Calculated properties

Compound & Symmetry & Case & Functional & Remark & Result & lab value \\
\hline
MoPt2-type VPt2 & #71 & under biaxial strain of -0.75% in the (010) plane & SG4 & - & volume 14.1 Å3/atom & unstrained VPt2 (Immm): volume = 14.39 Å³/atom (diffraction) \\
KCaI2Br & #1 & under biaxial strain of +3% in the (001) plane & r2SCAN & - & longest Ca bond length in the first coordination shell 3.236 Å; relative change in the (001) interplanar spacing -3.261 % & - \\
LiHg2TlTe2Se2 & #5 & - & r2SCAN & - & hole eff. mass (directional harmonic avg.) 0.112 mₑ & - \\
LuNi4Ga & #216 & - & r²SCAN+rVV10 & - & density of states within about 0.2 eV of the Fermi energy 0.716 states/eV per atom & - \\
NbGe2 & #70 & - & PET-OMat-S (machine-learned potential) & - & volume 16.6 Å3/atom & - \\
Mg3HgO4 & P4/nmm & - & PBEsol & - & ΔEf -2.03 eV per atom & - \\
chalcopyrite LiGaSe2 & - & - & HISS+SOC & - & volume 23.0 Å3/atom & LiGaSe2 (Pna21): volume = 22.98 Å³/atom (diffraction) \\
Ti4PAsBiSb & #10 & under biaxial strain of +3% in the (001) plane & MACE-MPA-0 (machine-learned potential) & - & strain energy 12.61 meV per atom; average in-plane stress (tensile positive) 3.436 GPa & - \\
Ta4GaAlC2 & #187 & - & PBEsol & - & room-temperature resistivity 16.1 μΩ cm & - \\
ordered GeS0.5Te0.5 & #8 & under biaxial strain of +1% in the (001) plane & HSE06 & - & calculated Eg (direct) 1.138 eV; strain energy 0.810 meV per atom; average in-plane stress (tensile positive) 0.518 GPa & - \\
CoNiGeSi3 & #160 & - & PBEsol & - & density of states within about 0.2 eV of the Fermi energy 0.202 states/eV per atom; Voigt–Reuss–Hill shear modulus 66.07 GPa; Young's modulus (Voigt–Reuss–Hill average) 174.2 GPa; elastic stiffness c11 262.5 GPa; elastic stiffness c12 116.2 GPa; elastic stiffness c13 105.7 GPa & - \\
1T-VSe2 & - & under biaxial strain of +0.8% in the (0001) plane & MN15-L & - & density of states within about 0.2 eV of the Fermi energy 0.467 states/eV per atom; ⟨vF⟩ 1.850 10⁵ m/s; spin polarization P close to the Fermi level 84.27 %; largest atomic spin magnetic moment 1.639 Bohr magnetons & - \\
Fr2Mn2BrCl5 & #38 & +0.8% [100] uniaxial strain & PBEsol & not the ground state; without LO-TO splitting & highest phonon wavenumber at q = 0 (without LO–TO splitting) 267 1/cm & - \\
NbFe2In & Fm-3m & - & MACE-MPA-0 (machine-learned potential) & - & lowest zone-centre optic mode frequency (negative when imaginary) 163.6 1/cm & - \\
LiCd2GaTe4 & #121 & P = 6 GPa & r²SCAN+D3(BJ) & - & calculated VBM–CBM gap 1.97 eV & - \\
YTlPbI6 & #149 & - & HSE06 & - & calculated Eg (direct) 3.986 eV; hole eff. mass (directional harmonic avg.) 2.130 mₑ & - \\
ZrV5O3 & #157 & using the ZrAg5O3 cell parameters & optB88-vdW+SOC & doubtful: the run may have ended in a false, metastable or unconverged electronic or spin state & magnetization M 0.43 μB per atom & - \\
AlInAsSb & #160 & - & r2SCAN & - & lowest zone-centre optic mode frequency (negative when imaginary) 48.91 1/cm; average κL at 300 K 20.71 W/(m K); lattice thermal conductivity perpendicular to the c axis at 300 K 22.16 W/(m K); c-axis component of the lattice thermal conductivity tensor at 300 K 17.80 W/(m K); isotopically pure lattice thermal conductivity κ_pure at 300 K, averaged over x, y and z 20.86 W/(m K) & - \\
AlGa3Se2S2 & #6 & - & rVV10 & - & bulk modulus K 33 GPa & - \\
CaMgGa2Al & #22 & - & HSE06 & - & calculated VBM–CBM gap 0.00 eV & - \\
Li2Ta2SeS3 & #156 & - & mBJ & - & hole eff. mass (directional harmonic avg.) 0.642 mₑ & - \\
Ru6GeSi2 & #189 & - & optB86b-vdW+SOC & - & density of states within about 0.2 eV of the Fermi energy 0.901 states/eV per atom & - \\
TiNbSiGe & #25 & - & r2SCAN & - & ΔEf -0.38 eV per atom & - \\
Mo2SiP & #99 & - & PET-OMat-S (machine-learned potential) & without LO-TO splitting & highest phonon wavenumber at q = 0 (without LO–TO splitting) 358 1/cm & - \\